At the MS2 level, Sr2CuWO6 (Fm-3m) shows a net moment of 0.10 μB/atom. According to LDA+U, manganese thiophosphate (C2/m) (uniaxial [010] strain of +0.75%) has a net moment of 0.00 μB/atom. At the PBE level, Fe3NdB4 (Pm) shows a net moment of 0.77 μB/atom. According to PBEsol, lacunar spinel GaV4Se8 (F-43m) has a net moment of 0.38 μB/atom. As measured, GaV4Se8 (rhombohedral distorted lacunar spinel, R3m) has a saturation moment per atom of 0.06538 μB (1.8 K, SQUID magnetometry).